Simulation summary

CrNiO3 in R-3
functional: DFT-PBEsol
bulk elastic modulus: 216 GPa

Fe3PbGe2 in P-6m2
functional: r2SCAN+rVV10
average DOS within approximately ±0.2 eV of the Fermi level: 0.450 states/eV per atom
spin polarization near the Fermi level: -4.04 %
max. atomic spin moment ms: 2.610 Bohr magnetons

YSeI in Pmmn, -3% biaxial strain in the (001) plane
functional: sX-LDA
calculated smallest valence-to-conduction band gap at the same k-point: 2.426 eV
strain energy per atom: 17.07 meV/atom
average in-plane stress (tensile positive): -2.712 GPa

K3RbBr4 in Cmmm, on the lattice of K3RbCl4
functional: hybrid DFT (HSE06)
calculated VBM–CBM gap: 5.82 eV

PbZn2CdSe2Te2 in Cm
functional: OFR2
volume per atom: 27.2 Å3/atom

GeIn2S2Te2 in R3m
functional: DFT-PBEsol
calculated VBM–CBM gap: 0.00 eV

YCd2BiO6 in R3
functional: DFT (r2SCAN)
effective mass of electrons: 0.29 m_e

anti-Ruddlesden–Popper Ca4Bi2O, +4.5% [001]/[110] shear strain
functional: DFT-PBEsol
calculated smallest valence-to-conduction band gap at the same k-point: 1.015 eV

Cs2NiO2 in I4/mmm
functional: r2SCAN50
max. atomic spin moment ms: 1.684 Bohr magnetons

MgCdZn2O4 in I-4m2, +3% (001) biaxial strain, out-of-plane dimension fixed
functional: DFT (LDA)
strain energy per atom: 21.64 meV/atom
average in-plane stress (tensile positive): 10.43 GPa

CoNi5Mg2C2 in I4/mmm
functional: SevenNet-0 (machine-learned potential)
bulk elastic modulus: 145 GPa

MnAlSn in Pnma, (001) biaxial strain, ε = -0.8%
functional: DFT-PBEsol
strain energy per atom: 1.042 meV/atom
average in-plane stress (tensile positive): -1.386 GPa

AlP in P42/mnm
functional: GLLB-SC
calculated VBM–CBM gap: 3.16 eV
expt.: AlP (F-43m): band gap 2.4 eV (300 K)

Fr2ZnF5 in P4/mmm, -1% uniaxial strain along [110]
functional: hybrid DFT (HSE06)
lowest zone-centre optic mode frequency (negative when imaginary): 40.17 cm-1

AuSn2 in I4/mcm
functional: DFT (LDA)
average DOS within approximately ±0.2 eV of the Fermi level: 0.401 states/eV per atom

Y2Ag2Se3S in Cm, pressurized to 6 GPa
functional: mBEEF
calculated VBM–CBM gap: 2.06 eV

Rh2MgIn in P4/mmm
functional: PET-OMat-S (machine-learned potential)
C44: 78.07 GPa
Hill-averaged Poisson ratio: 0.274
longitudinal sound speed in the polycrystalline material: 4.981 km s⁻¹
polycrystalline transverse sound velocity: 2.779 km s⁻¹
θD from elastic constants: 364.9 K

CuAl in Pm-3m
functional: DFT (r2SCAN)
remark: without LO-TO splitting
highest-frequency Γ mode without LO–TO splitting: 262 cm-1

La2O2Te in P-3m1
functional: DFT-PBEsol
remark: without LO-TO splitting
highest-frequency Γ mode without LO–TO splitting: 380 cm-1

Bi2O2S in P-3m1, (0001) biaxial strain, ε = -2%
functional: DFT-PBEsol
calculated smallest valence-to-conduction band gap at the same k-point: 2.088 eV

AgAlSe2 in P3m1
functional: PET-OMAD-S (machine-learned potential)
volume per atom: 20.9 Å3/atom
expt.: AgAlSe2 (I-42d): volume 23.83 Å³/atom (diffraction)

BaSrIrNiO6 in F-43m
functional: DFT-PBEsol
bulk elastic modulus: 155 GPa

CaSrSi in F-43m
functional: TASK
calculated VBM–CBM gap: 1.11 eV

V2In2N in R-3m
functional: PET-MAD-S 1.6 (machine-learned potential)
volume per atom: 15.5 Å3/atom

Nb2O5 in Pmmn
functional: HSE06+D3(BJ)
volume per atom: 13.7 Å3/atom
expt.: Nb2O5 (C2/c): volume 11.91 Å³/atom (diffraction)

Cd2HfO4 in C2/m, (001) biaxial strain, ε = +0.75%
functional: DFT-PBEsol
lowest zone-centre optic mode frequency (negative when imaginary): 52.56 cm-1

GaAl2BP4 in P3m1, (0001) biaxial strain, ε = +1%
functional: hybrid DFT (HSE06)
calculated smallest valence-to-conduction band gap at the same k-point: 1.477 eV

TiSiO4 in F-43m, (001) biaxial strain, ε = -1.5%
functional: WC
volume per atom: 20.6 Å3/atom

Ag2Al2Se3Te in C2
functional: DD-r2SCANH
calculated VBM–CBM gap: 2.55 eV

AuInSn in Ima2
functional: vdW-DF-C09
lowest zone-centre optic mode frequency (negative when imaginary): 27.95 cm-1

Fr5CuO2Te in P4/mmm, (110) biaxial strain, ε = -2%
functional: DFT (r2SCAN)
lowest zone-centre optic mode frequency (negative when imaginary): 25.71 cm-1

stannite Cu2ZnGeSe4, (001) biaxial strain, ε = +1%
functional: hybrid DFT (HSE06)
calculated VBM–CBM gap: 0.85 eV
expt.: unstrained Cu2ZnGeSe4 (tetragonal): band gap 1.63 eV